DFT results

Compound  Symmetry  System  Functional  Volume [Å³/atom]  experiment
hexagonal close-packed Ba  -  -  PBE  64.1  Ba (Im-3m): volume 62.50 Å³/atom (5 K, diffraction)
rutile GeO2  P42/mnm  -1.5% biaxial strain in the (001) plane  PBEsol  9.2  unstrained GeO2 (P42/mnm): volume 9.21 Å³/atom (diffraction)
Ta3Ru2Al  P4/mmm  -  AM05  16.0  -
WTaCSi  Pmm2  -  PBEsol  13.4  -